{"compound": "monoclinic germanium monoselenide (GeSe)", "space_group": "C2/m", "measured": "GeSe (Pnma): volume = 22.57 Å³/atom (diffraction)", "method": "optB86b-vdW", "average volume per atom [Å^3/atom]": 23.8}
{"compound": "trigonal Cs5TlSc2B4O12", "space_group": "P-3m1", "method": "r2SCAN", "average volume per atom [Å^3/atom]": 15.9}
{"compound": "orthorhombic MgK2GeO4", "space_group": "Pca2_1", "method": "r2SCAN", "average volume per atom [Å^3/atom]": 15.4}
{"compound": "triclinic InPSe2S2", "space_group": "P1", "method": "r²SCAN+rVV10", "average volume per atom [Å^3/atom]": 25.9}
{"compound": "orthorhombic NbTiCsO5", "space_group": "Pnma", "method": "HSE06+D3", "average volume per atom [Å^3/atom]": 14.9}
{"compound": "trigonal Zr2RbN3", "space_group": "P-3m1", "method": "HSE06", "average volume per atom [Å^3/atom]": 14.7}
{"compound": "trigonal Cd2Te3I4", "space_group": "P-3m1", "method": "r²SCAN+D4", "average volume per atom [Å^3/atom]": 36.2}
{"compound": "orthorhombic sodium tetrachlorobismuthate (NaBiCl4)", "space_group": "P2_12_12", "method": "r²SCAN+rVV10", "average volume per atom [Å^3/atom]": 27.8}
{"compound": "Mg2HgZnSb4", "space_group": "P21", "method": "r2SCAN", "average volume per atom [Å^3/atom]": 27.8}
{"compound": "orthorhombic NbAl2LiN4", "space_group": "Pmn2_1", "method": "r2SCAN", "average volume per atom [Å^3/atom]": 11.4}
{"compound": "triclinic ReTa5Cs6OCl4F30", "space_group": "P1", "method": "r²SCAN+rVV10", "average volume per atom [Å^3/atom]": 19.2}
{"compound": "trigonal Pt7Se8", "space_group": "P-3m1", "method": "rev-vdW-DF2", "average volume per atom [Å^3/atom]": 20.0}
{"compound": "orthorhombic PtNaKTe", "space_group": "Pmmn", "method": "r2SCAN", "average volume per atom [Å^3/atom]": 28.3}
{"compound": "rhombohedral MnNa2GeF6", "space_group": "R3", "method": "r²SCAN+U", "average volume per atom [Å^3/atom]": 13.6}
{"compound": "orthorhombic Si3As2S3", "space_group": "Imm2", "method": "r²SCAN+rVV10", "average volume per atom [Å^3/atom]": 21.5}
{"compound": "Zr4VSi3", "space_group": "I4/mcm", "method": "r2SCAN", "average volume per atom [Å^3/atom]": 18.1}
{"compound": "TiTaIrPtGe2", "space_group": "Pmc21", "method": "HSE06", "average volume per atom [Å^3/atom]": 15.4}
{"compound": "trigonal Rh2Al4O9", "space_group": "P-3c1", "method": "HSE06", "average volume per atom [Å^3/atom]": 9.1}
{"compound": "GaAlSi2As2", "space_group": "Pmn21", "method": "r²SCAN+rVV10", "average volume per atom [Å^3/atom]": 21.7}
{"compound": "orthorhombic Ir2Tb2Li", "space_group": "Immm", "method": "r²SCAN+rVV10", "average volume per atom [Å^3/atom]": 19.5}
{"compound": "rhombohedral Sc3B3N", "space_group": "R-3m", "method": "PBEsol", "average volume per atom [Å^3/atom]": 11.3}
{"compound": "orthorhombic Bi2Mg", "space_group": "Pnnm", "method": "r²SCAN+rVV10", "average volume per atom [Å^3/atom]": 29.5}
{"compound": "hexagonal InPd", "space_group": "P6_3/mmc", "method": "r²SCAN+rVV10", "average volume per atom [Å^3/atom]": 19.9}
{"compound": "rhombohedral thallium antimony telluride (TlSbTe2)", "space_group": "R-3m", "measured": "volume = 32.93 Å³/atom (diffraction)", "method": "r²SCAN+rVV10", "average volume per atom [Å^3/atom]": 33.4}